First-principles data

[r2SCAN meta-GGA] orthorhombic Ca6Ag2In (Immm): K0 = 28 GPa
[r²SCAN+rVV10] C2H5N4Cl (P21): calculated band-gap energy = 4.14 eV
[r2SCAN meta-GGA] YZr2Ni (P4mm) (remark: metallic, and in good metals electrons carry most of the heat): κel at 300 K from the Wiedemann–Franz relation = 16 W/mK, K/G = 2.25, longitudinal speed of sound = 4.59 km/s, transverse sound velocity = 2.42 km/s, average speed of sound = 2.71 km/s, Debye temp. = 289 K, minimum lattice contribution to the thermal conductivity = 0.67 W/mK
[r²SCAN+SOC] monoclinic KSrBeCl5 (C2/c): r2SCAN+SOC band gap = 6.12 eV
[r2SCAN meta-GGA] PdAg4Zn15 (P4/mmm): dNN(Pd–Zn) = 2.68 angstrom, distance between nearest zinc atoms = 2.68 angstrom, dNN(Ag–Zn) = 2.74 angstrom
[r²SCAN+rVV10] monoclinic C5H6S4 (C2/c): atomic volume = 12.9 Å3/atom [expt.: volume 13.68 Å³/atom (293 K, diffraction)]
[r²SCAN+rVV10] C2H8INS (P21/c): C 2p orbital occupancy per atom = 2.9, occupied C 2p band center relative to the valence band maximum = -5.69 eV, H 1s orbital occupancy per atom = 0.6, occupied H 1s band center relative to the valence band maximum = -6.54 eV, N 2p orbital occupancy per atom = 3.8, occupied N 2p band center relative to the valence band maximum = -8.47 eV
[r2SCAN meta-GGA] orthorhombic Fe2PtAu (Pmmm): reflectivity for light of wavelength 450 nm = 53 %, reflectivity for light of wavelength 550 nm = 60 %, reflectivity for light of wavelength 633 nm = 61 %, reflectivity for light of wavelength 650 nm = 61 %